{"formula": "Ti6Ge2Si", "sg": "P31m", "case": "neutral Si vacancy, 54-atom cell", "xc": "r²SCAN", "mean outward relaxation of the nearest neighbours around the defect [Å]": -0.136, "maximum host-atom displacement [Å]": 0.335}
{"formula": "CoSn4", "sg": "#68", "xc": "PET-OMat-S (machine-learned potential)", "enthalpy of formation [eV atom⁻¹]": -0.05}
{"formula": "A15 triniobium aluminide", "xc": "SCAN", "electronic DOS in a window of about ±0.4 eV centered on the Fermi energy [states/eV per atom]": 1.233}
{"formula": "Sc5Ir6Sn", "sg": "#12", "case": "niobium incorporated on the scandium sublattice (site 2 of 3), 1 in 10", "xc": "r²SCAN", "unit-cell edge length a [Å]": 8.174, "b-axis length [Å]": 13.17, "unit cell dimension c [Å]": 4.395, "mean dopant-site bond length (CN = 14) [Å]": 2.953, "ΔV_atom/V_atom [%]": 0.145}
{"formula": "silicon(IV) selenide", "sg": "#115", "xc": "rVV10", "remark": "doubtful: differences from other cells or methods may come from unequal k-meshes, smearings or other settings", "electron effective mass [mₑ]": 0.17}
{"formula": "Pd5Cu5B2", "sg": "F-43m", "expt.": "a = 10.527 Å (single crystal, single-crystal X-ray diffraction)", "xc": "r²SCAN", "unit-cell edge length a [Å]": 10.52}
{"formula": "NbPt2", "sg": "#71", "case": "cadmium incorporated on the niobium sublattice, 1 in 9", "xc": "r2SCAN+rVV10", "remark": "doubtful: it includes the strain energy of another functional's geometry", "substitution energy [eV]": 2.35}
{"formula": "InSiTe3", "sg": "#162", "case": "bismuth incorporated on the silicon sublattice, 16.7% Bi", "xc": "LDA", "remark": "doubtful", "total spin magnetic moment of the cell [μB]": 0.000, "maximum spin magnetic moment on a single atom [μB]": 0.000}